Re2N (P63/mmc): calculated and measured properties

Lattice constant c: calculated: GGA-PBE 9.858 Å; r²SCAN 9.816 Å; GGA-PBEsol 9.802 Å | lab: 9.88 Å (synchrotron powder X-ray diffraction); 9.796 Å
Lattice constant a: calculated: r²SCAN 2.838 Å; GGA-PBEsol 2.831 Å; GGA-PBE 2.855 Å | lab: 2.844 Å; 2.83 Å (synchrotron powder X-ray diffraction)
Bulk modulus: calculated: r²SCAN 420 GPa; GGA-PBEsol 425 GPa; DFT-LDA 443 GPa | lab: 401 GPa (powder, experimental bulk modulus from cited work)